Computed values

## LiHF2 (I4/mcm)
PBEsol results
remark: without LO-TO splitting
highest optical phonon frequency at Γ: 1800 cm⁻¹

## rutile SnO2 (P42/mnm), +4.5% biaxial strain in the (001) plane
PBEsol results
remark: without LO-TO splitting
highest optical phonon frequency at Γ: 660 cm⁻¹
expt.: unstrained SnO2 (rutile, P42/mnm): highest zone-centre phonon 776 cm⁻¹ (B2g Raman)

## BeZnSeTe (P3m1)
PBEsol results
remark: without LO-TO splitting
highest optical phonon frequency at Γ: 510 cm⁻¹

## C49 HfSi2 (Cmcm)
PET-OMAD-S (machine-learned potential) results
remark: without LO-TO splitting
highest optical phonon frequency at Γ: 438 cm⁻¹

## Ru2GeTa (P4/mmm)
PBEsol results
remark: without LO-TO splitting
highest optical phonon frequency at Γ: 212 cm⁻¹

## B1 CsF, at 1 GPa
PBEsol results
remark: without LO-TO splitting
highest optical phonon frequency at Γ: 132 cm⁻¹
expt.: CsF (Fm-3m): highest zone-centre phonon 127 cm⁻¹ (film, far-infrared transmission)

## ZrVN (P4/nmm)
r2SCAN results
remark: without LO-TO splitting
highest optical phonon frequency at Γ: 502 cm⁻¹

## RuMo3N4 (P-6m2)
PBEsol results
remark: without LO-TO splitting
highest optical phonon frequency at Γ: 604 cm⁻¹

## WV2 (Fd-3m)
MACE-MPA-0 (machine-learned potential) results
remark: without LO-TO splitting
highest optical phonon frequency at Γ: 230 cm⁻¹

## TaTiW2 (P4/mmm)
r2SCAN results
remark: without LO-TO splitting
highest optical phonon frequency at Γ: 268 cm⁻¹

## HfTa3C4 (P4/mmm)
PBEsol results
remark: without LO-TO splitting
highest optical phonon frequency at Γ: 643 cm⁻¹

## AuAg2Sb (P3m1)
SevenNet-0 (machine-learned potential) results
remark: doubtful: it relaxed to a cell whose proportions differ from the given one's by over 8%; without LO-TO splitting
highest optical phonon frequency at Γ: 145 cm⁻¹

## ω-Ti
GFN1-xTB (tight binding) results
remark: without LO-TO splitting
highest optical phonon frequency at Γ: 279 cm⁻¹

## marcasite-type FeSe2
PBEsol results
remark: without LO-TO splitting
highest optical phonon frequency at Γ: 327 cm⁻¹

## rock-salt SnSe (Fm-3m)
PBEsol results
remark: without LO-TO splitting
highest optical phonon frequency at Γ: 35 cm⁻¹

## NbRu2Al (P4/mmm)
PET-OMAD-S (machine-learned potential) results
remark: without LO-TO splitting
highest optical phonon frequency at Γ: 377 cm⁻¹

## zinc-blende SiGe (F-43m)
PET-OMAD-S (machine-learned potential) results
remark: without LO-TO splitting
highest optical phonon frequency at Γ: 403 cm⁻¹
expt.: Si0.5Ge0.5 (diamond-type random alloy, Fd-3m): highest zone-centre phonon 490 cm⁻¹ (film, 300 K, Raman scattering)

## TiZn3 (Fm-3m)
PET-OMat-S (machine-learned potential) results
remark: without LO-TO splitting
highest optical phonon frequency at Γ: 227 cm⁻¹

## TiCu2Ga (Fm-3m)
PET-OMAD-S (machine-learned potential) results
remark: without LO-TO splitting
highest optical phonon frequency at Γ: 243 cm⁻¹

## ScSe (Fm-3m), on the lattice of LaSe
PET-OMat-S (machine-learned potential) results
remark: without LO-TO splitting
highest optical phonon frequency at Γ: 66 cm⁻¹

## AlB2N2P (P3m1)
PBEsol results
remark: without LO-TO splitting
highest optical phonon frequency at Γ: 1039 cm⁻¹

## MgPdBi (F-43m)
PBEsol results
remark: without LO-TO splitting
highest optical phonon frequency at Γ: 203 cm⁻¹

## α-Ga, at 5 GPa
PBE results
remark: without LO-TO splitting
highest optical phonon frequency at Γ: 256 cm⁻¹
expt.: Ga (Cmce) at ambient pressure: highest zone-centre phonon 246 cm⁻¹ (Raman scattering)

## NiTi2 (P-3m1)
MEAM (force field) results
remark: without LO-TO splitting
highest optical phonon frequency at Γ: 241 cm⁻¹